* PdNiSi2 (space group Pmn21), under uniaxial strain of +1% in the [001] direction: PET-OMat-S (machine-learned potential) cell volume per atom 14 Å3/atom
* Ta3SbO10 (space group Pmm2): GGA-PBE cell volume per atom 13 Å3/atom
* AlF3 (space group Pm-3m), (001) plane strained biaxially by -2%: r²SCAN cell volume per atom 11 Å3/atom [experiment: unstrained AlF3 (R-3c): volume 10.90 Å³/atom (diffraction)]
* GaBAs2 (space group R3m), +1% biaxial strain in the (10-10) plane: GGA-PBEsol cell volume per atom 18 Å3/atom
* ordered In0.5Ga0.5N (space group P-4m2): GFN1-xTB (tight binding) cell volume per atom 15 Å3/atom
* TiC2O6 (space group C2): SevenNet-l3i5 (machine-learned potential) cell volume per atom 10 Å3/atom
* GaAl2PAs2 (space group P3m1), under uniaxial strain of +1.5% in the [0001] direction: r²SCAN cell volume per atom 22 Å3/atom
* Ag2Cl3 (space group R-3c): GGA-PBEsol cell volume per atom 22 Å3/atom
* ordered ZnSe0.4Te0.6 (space group R3m), (0001) plane strained biaxially by -1.2%: Stillinger-Weber (force field) cell volume per atom 26 Å3/atom
* Ga3Al2PAs4 (space group R3m), under uniaxial strain of -2% in the [0001] direction: GFN1-xTB (tight binding) cell volume per atom 22 Å3/atom
* IrAgCd4Al2 (space group R3m), at a pressure of 10 GPa: GGA-PBE cell volume per atom 18 Å3/atom
* ordered Zr0.5Ti0.5Si (space group Cmmm): PET-MAD-S 1.6 (machine-learned potential) cell volume per atom 16 Å3/atom
* TiMo7 (space group C2/m), under uniaxial strain of -1% in the [001] direction: EAM (force field) cell volume per atom 16 Å3/atom
* MoSeTe (space group P-6m2): rev-vdW-DF2 cell volume per atom 23 Å3/atom
* V8Co2O15F5 (space group Amm2): PBE+U cell volume per atom 11 Å3/atom
* TaWMoN3 (space group P3m1): PET-OMAD-S (machine-learned potential) cell volume per atom 10 Å3/atom
* SrMgTe2 (space group P4/mmm): AM05 cell volume per atom 32 Å3/atom
* NaBiTi2O6 (space group C2/m): r²SCAN cell volume per atom 15 Å3/atom
* Nb2Se3 (space group P21/m): PET-MAD-S 1.6 (machine-learned potential) cell volume per atom 21 Å3/atom [experiment: volume 20.02 Å³/atom (diffraction)]
* Ag3Sb (space group P63/mmc): GGA-PBEsol cell volume per atom 20 Å3/atom [experiment: Ag3Sb (Pmm2): volume 18.93 Å³/atom (diffraction)]
* ScAlAs2 (space group P4/mmm): MACE-MPA-0 (machine-learned potential) cell volume per atom 20 Å3/atom
* MnZn6 (space group Cmmm): GGA-PBEsol (remark: doubtful) cell volume per atom 14 Å3/atom
* ZnSiO3 (space group C2/m): PBE+D3(BJ) cell volume per atom 11 Å3/atom [experiment: ZnSiO3 (C2/c): volume 11.05 Å³/atom (diffraction)]
* Ni2AlAs (space group Pmc21), (100) plane strained biaxially by +2%: PW91 cell volume per atom 14 Å3/atom